HISS gives ordered WS0.5Te1.5 [P-3m1] a calculated largest energy gap near the Fermi level of 0.484 eV and a calculated occupied-unoccupied gap of 0.484 eV.
HSE06+D3(BJ) predicts that As substituting for Sb (next to 3 Se and 3 Te) in Sb2Se2Te [R3m] (1 in 14) has a calculated largest energy gap near the Fermi level of 0.528 eV and a calculated occupied-unoccupied gap of 0.528 eV.
r2SCAN+rVV10 gives Sn substituting for B in Be2H4BNO3F2 [R3] (1 in 4) a calculated largest energy gap near the Fermi level of 3.531 eV and a calculated occupied-unoccupied gap of 1.298 eV. Measurements on undoped Be2H4BNO3F2 (R32) find an optical gap of 8.12 eV (UV absorption edge).
r2SCAN+rVV10 predicts that a neutral vacant titanium site (VTi) (next to 1 F and 5 O) in F2 O9 Pb2 Ti4 [C2/m] (calculated in a cell of 34 atoms) has a calculated largest energy gap near the Fermi level of 1.180 eV and a calculated occupied-unoccupied gap of 0.223 eV. Measurements on undoped F2 O9 Pb2 Ti4 (C2/m) find an optical gap of 3.0 eV (at an unstated temperature, by diffuse reflectance spectroscopy).
HSEsol predicts that an ultrathin sheet of Hf2 S5 Se1 Sn1 has a calculated largest energy gap near the Fermi level of 1.573 eV and a calculated occupied-unoccupied gap of 1.573 eV.
r2SCAN+D3(BJ)-ATM gives arsenic substituting for selenium (AsSe) (site 5 of 6) in Cd2 Se3 Te1 Zn2 [Pm] (site fraction 1/12) (remark: doubtful) a calculated largest energy gap near the Fermi level of 0.505 eV.
rMS-RPBEl predicts that sulfur on a lattice site (SC) in rhombohedral graphite (C) [R-3m] (site fraction 1/50) has a calculated largest energy gap near the Fermi level of 0.381 eV and a calculated occupied-unoccupied gap of 0.381 eV. Measurements on undoped C (diamond, Fd-3m) find a band gap of 5.4 eV (298 K).
GW (G₀W₀@HSE06) gives Ge1 O16 Si1 Sn12 [P3m1] a calculated largest energy gap near the Fermi level of 3.198 eV and a calculated occupied-unoccupied gap of 3.198 eV.